Simulation summary

IrCuMg4 (P4/mmm) by OFR2 => average volume per atom 19.7 Å3/atom
Rb3Cr3Se2S4 (P1) by hybrid DFT (HSE06) => average volume per atom 22.7 Å3/atom
Sc$_{4}$AsS$_{3}$ (I4/mmm, no. 139) by r2SCAN+rVV10 => average volume per atom 18.2 Å3/atom
Ruddlesden–Popper Ti$_{3}$Sr$_{4}$O$_{10}$, biaxially strained by +0.5% in the (001) plane by DFT (PBEsol) => average volume per atom 12.5 Å3/atom
Al (Fm-3m) by DFT (PBEsol) => average volume per atom 16.2 Å3/atom [experiment: volume = 16.41 Å³/atom (diffraction)]
Ga$_{2}$AlInAs$_{4}$ (Amm2, no. 38) by DFT (PBEsol) => average volume per atom 24.0 Å3/atom
BiCuLi$_{2}$ (Cmcm, no. 63) by DFT (PBEsol) => average volume per atom 19.2 Å3/atom
PbCs$_{2}$H$_{4}$ (I4/mmm, no. 139) by sX-LDA => average volume per atom 22.4 Å3/atom
La$_{2}$S$_{2}$Te (Immm, no. 71) by optB88-vdW => average volume per atom 36.2 Å3/atom
Sr$_{2}$TeBr$_{2}$ (C2/m, no. 12) by HSE06+D3(BJ) => average volume per atom 35.1 Å3/atom
GaIn$_{4}$P$_{3}$As$_{2}$ (R3m, no. 160), +3% axial strain in the [11-20] direction by MACE-MPA-0 (machine-learned potential) => average volume per atom 27.0 Å3/atom
niobium disulphide (NbS$_{2}$) (P6$_{3}$/mmc, no. 194) by vdW-DF3-opt1 => average volume per atom 18.6 Å3/atom
Au$_{3}$Cd$_{2}$Si (R-3m, no. 166) by DFT (r2SCAN) => average volume per atom 18.4 Å3/atom
BaIr2Ni (R3m) by DFT (r2SCAN) => average volume per atom 22.6 Å3/atom
ZnAlSbS (R3m) by DFT (PBEsol) => average volume per atom 24.2 Å3/atom
GaHfSe (P4/nmm, no. 129) by hybrid DFT (HSE06) => average volume per atom 18.9 Å3/atom
Au$_{4}$Te$_{2}$SeS (Cm, no. 8) by hybrid DFT (HSE06) (remark: doubtful: it relaxed to a cell whose proportions differ from the given one's by over 8%) => average volume per atom 26.2 Å3/atom
CuRuZrSc (Imm2, no. 44) by HSE12s => average volume per atom 17.0 Å3/atom
Al3B2P3As2 (R3m), -1.5% biaxial strain in the (0001) plane by HSEsol => average volume per atom 17.0 Å3/atom
lutetium(III) sulfide (Lu$_{2}$S$_{3}$) (P2$_{1}$/m, no. 11) by hybrid DFT (HSE06) => average volume per atom 24.8 Å3/atom
BaZrF6 (Cmme), -1.5% biaxial strain in the (001) plane by PET-OMat-S (machine-learned potential) => average volume per atom 15.5 Å3/atom [experiment: unstrained BaZrF6 (Cmme): volume = 15.02 Å³/atom (293 K, diffraction)]
SnZrS$_{4}$ (I-4, no. 82) by DFT (PBEsol) => average volume per atom 28.0 Å3/atom
FeZrBa$_{2}$O$_{6}$ (Fm-3m, no. 225) by BEEF-vdW => average volume per atom 13.9 Å3/atom
ordered Ga$_{0.75}$Al$_{0.25}$As (Pmm2, no. 25) by GFN1-xTB (tight binding) => average volume per atom 23.4 Å3/atom